We ran HSE06 on RuRh3Al4 [P4/mmm] (on the lattice of RuCo3Al4) and found that its computed band gap is 0.00 eV.
When Al3Ni2 [No. 71] is calculated with r2SCAN (remark: without LO-TO splitting), the top optical phonon is 375 cm⁻¹.
When LiZnP [No. 216] ((111) plane strained biaxially by -1%) is calculated with r2SCAN, the computed band gap is 1.53 eV. In experiments on unstrained LiZnP (F-43m), the band gap is 2.04 eV (direct).
When FeSi-type RuSi [P213] (+1% uniaxial strain along [110], other dimensions held) is calculated with r2SCAN, the lowest optical phonon at the zone centre (negative if imaginary) is 164.7 cm⁻¹.
When YHOSe [No. 11] is calculated with r2SCAN, the volume is 16.8 Å³ per atom.
We ran PBEsol on GeHf2SiSb2 [No. 115] and found that its lowest optical phonon at the zone centre (negative if imaginary) is 94.33 cm⁻¹, its resistivity from phonons at 300 K (in the basal plane) is 14.61 μΩ cm, its resistivity from phonons at 300 K (along c) is 48.69 μΩ cm, its electron-phonon coupling constant λ is 0.317 and its electrons' mean free path at 300 K is 10.10 nm.
We ran r2SCAN on Mg3Hg2Te5 [R3m] (remark: without LO-TO splitting) and found that its top optical phonon is 271 cm⁻¹.
We ran WC on CsRbSbF5 [No. 38] (remark: doubtful: it includes the strain energy of another functional's geometry) and found that its energy of mixing from Rb2SbF5 and Cs2SbF5 in the Cmcm structure is 3.026 meV/atom.
We ran r2SCAN on Cu2SnSeTe2 [No. 36] and found that its volume is 26.9 Å³ per atom.
We ran B3LYP on Cs2NaAlF6 [Fm-3m] (remark: without LO-TO splitting) and found that its top optical phonon is 508 cm⁻¹.
When SrLa2S2F4 [No. 139] ((001) plane strained biaxially by +0.5%) is calculated with GW (G0W0@HSE06), the computed band gap is 3.67 eV.
We ran HSE06 on NaAgTiF6 [P312] and found that its energy of formation is -2.92 eV per atom.
When MnIrGa [No. 107] (same cell size and shape as MnCoGa) is calculated with HSE12s, the computed band gap is 0.00 eV.
We ran optB88-vdW on 3R-TaS2 [R3m] (-1% uniaxial strain along [0001]) (remark: without LO-TO splitting) and found that its top optical phonon is 400 cm⁻¹. As measured, unstrained TaS2 (2H, P63/mmc) has a highest zone-centre phonon of 404 cm⁻¹ (single crystal, 300 K, Raman spectroscopy).
When TiIr2Zn [P4/mmm] is calculated with PBEsol, the volume is 13.9 Å³ per atom.
We ran HSE06 on ScCoFeGe2 [No. 119] ((001) plane strained biaxially by -2.25%) and found that its lowest optical phonon at the zone centre (negative if imaginary) is 139.8 cm⁻¹.
We ran r²SCAN+D4 on CdLuNO [Pmma] (on the lattice of MgLuNO) (remark: without LO-TO splitting) and found that its top optical phonon is 628 cm⁻¹.
We ran LDA on HgPb3STe3 [No. 160] and found that its energy of formation is -0.14 eV per atom.
When Ge3C [R-3m] is calculated with r2SCAN, the density of states within about 0.2 eV of the Fermi level is 0.051 states/eV per atom.
When ZrNi2Cu [No. 139] is calculated with PBEsol, the elastic constant C13 is 140.9 GPa, the elastic constant C33 is 249.5 GPa, the elastic constant C44 is 86.07 GPa, the Drude plasma energy (mean over directions) is 4.383 eV, the Drude plasma energy (in the basal plane) is 4.464 eV and the Drude plasma energy (along c) is 4.214 eV.
We ran HSE12s on NiCo2In3 [No. 123] (remark: doubtful) and found that its volume is 16.7 Å³ per atom.
When ScAsS [P4/nmm] is calculated with HSE06 (remark: without LO-TO splitting), the top optical phonon is 285 cm⁻¹.
When AlPt5P [No. 123] is calculated with r2SCAN (remark: without LO-TO splitting), the top optical phonon is 352 cm⁻¹.
When A15 V3Au ((110) plane strained biaxially by -1.6%) is calculated with HSE06, the density of states within about 0.2 eV of the Fermi level is 0.776 states/eV per atom, the energy relative to the unstrained cell is 9.017 meV/atom and the mean in-plane stress, positive in tension is -6.447 GPa.
When Sn2SSeTe2 [No. 5] is calculated with PBEsol, the bulk modulus is 17 GPa.
When Ag2Zn2AlGaTe6 [No. 1] is calculated with optB88-vdW+U (remark: doubtful: it includes the strain energy of another functional's geometry), the energy of mixing from AgZnGaTe3 and AgZnAlTe3 in the Cm structure is 0.232 meV/atom.
When cubic BAs [F-43m] (+2% biaxial strain in the (110) plane) is calculated with LDA, the volume is 13.8 Å³ per atom. In the lab, unstrained BAs (F-43m) shows a volume of 13.63 Å³/atom (diffraction).
We ran r2SCAN on MgLa2ZrO6 [No. 146] (remark: doubtful) and found that its energy of formation is -3.58 eV per atom.
We ran r²SCAN+SOC on Ca6Mg2CuAg3 [I4mm] and found that its energy of formation is -0.15 eV per atom.
We ran r2SCAN on ordered In0.4Al0.6As [No. 44] and found that its volume is 24.9 Å³ per atom.
When CuAl2Se3Br [No. 8] is calculated with PBEsol, the elastic Debye temperature is 245.0 K.
When WMoPtAl9 [No. 149] is calculated with r²SCAN+SOC, the density of states within about 0.4 eV of the Fermi level is 0.352 states/eV per atom.